Q: What does r2SCAN0 give for tungsten-site selenium (Se_{W}) in triclinic copper(II) tungstate (sublattice concentration 1/4) (remark: not the ground state)?
A: The theoretical largest eigenvalue gap in the neighborhood of the Fermi level is 4.286 eV, the theoretical electronic gap between occupied and empty levels is 4.286 eV, the total spin moment per cell is 4 μB and the largest local spin magnetic moment μ_spin is 0.833 μB.
Experiment gives undoped CuWO4 (P-1) a band gap of 2.3 eV.

Task: estimate the HSE result for Cs4CdNi3F12 (R-3m).
Answer: theoretical largest eigenvalue gap in the neighborhood of the Fermi level 5.838 eV, theoretical electronic gap between occupied and empty levels 5.838 eV and largest local spin magnetic moment μ_spin 1.785 μB

Task: estimate the DSH result for Ca2B2SiO7 (P-421m).
Answer: theoretical largest eigenvalue gap in the neighborhood of the Fermi level 9.716 eV and theoretical electronic gap between occupied and empty levels 9.716 eV

Q: What does HSE give for a neutral vacant bromine site (Va_{Br}) in AuCuCs2Cl2Br4 (I4/mmm) (simulation box of 30 atoms)?
A: The theoretical largest eigenvalue gap in the neighborhood of the Fermi level is 2.122 eV, the theoretical electronic gap between occupied and empty levels is 0.934 eV, the total spin moment per cell is 1 μB and the largest local spin magnetic moment μ_spin is 0.522 μB.

Task: estimate the HSE result for germanium-site tin (Sn_{Ge}) in Be2Ge2PAs3 (C2) (sublattice concentration 1/8).
Answer: theoretical largest eigenvalue gap in the neighborhood of the Fermi level 1.378 eV and theoretical electronic gap between occupied and empty levels 1.378 eV

Q: What does TASK give for silicon-site iridium (Ir_{Si}) in chalcopyrite-type zinc silicon diphosphide (sublattice concentration 1/10) (remark: doubtful)?
A: The theoretical largest eigenvalue gap in the neighborhood of the Fermi level is 0.737 eV.
As measured, undoped ZnSiP2 (chalcopyrite, I-42d) has a band gap of 2.05 eV (single crystal, 298 K, approximate value).

Task: estimate the revPBE0 result for indium-site sodium (Na_{In}) in WZ indium(III) phosphide (sublattice concentration 1/18) (remark: doubtful: the k-mesh, or the interpolation on it, may be too coarse).
Answer: theoretical largest eigenvalue gap in the neighborhood of the Fermi level 1.131 eV, total spin moment per cell 2 μB and largest local spin magnetic moment μ_spin 0.187 μB
Measurements on InP (P63mc) find a band gap of 1.42 eV (nanostructure, 300 K, photoluminescence).

Q: What does HSE give for Hg2Cd5Te7 (Cm)?
A: The theoretical largest eigenvalue gap in the neighborhood of the Fermi level is 0.821 eV and the theoretical electronic gap between occupied and empty levels is 0.821 eV.

Task: estimate the PBEsol+D3(BJ) result for hexagonal zinc telluride (P63mc).
Answer: theoretical largest eigenvalue gap in the neighborhood of the Fermi level 1.192 eV and theoretical electronic gap between occupied and empty levels 1.192 eV
Experimentally, ZnTe (P63mc) has a band gap of 2.3 eV (nanostructure, micro-photoluminescence of single nanowires at room temperature).

Q: What does B1WC give for KSb2Se4 (P-1)?
A: The theoretical largest eigenvalue gap in the neighborhood of the Fermi level is 1.651 eV and the theoretical electronic gap between occupied and empty levels is 1.651 eV.

Task: estimate the M06-SX result for AlGa4P2As3 (Imm2).
Answer: theoretical largest eigenvalue gap in the neighborhood of the Fermi level 2.120 eV and theoretical electronic gap between occupied and empty levels 2.120 eV

Task: estimate the evGW0@r2SCAN result for AlIn4As5 (I-4).
Answer: theoretical largest eigenvalue gap in the neighborhood of the Fermi level 0.747 eV and theoretical electronic gap between occupied and empty levels 0.747 eV